Computed values

crystal	space group	case	functional	volume per atom [Å3/atom]	measured
ZnHOF	R3m	started as R3m	r²SCAN+D3(BJ)-ATM	10.0	ZnHOF (Pnma): volume = 9.38 Å³/atom (diffraction)
AlB2-type zirconium diboride	-	-	DFT-r2SCAN	10.3	volume = 10.18 Å³/atom (diffraction)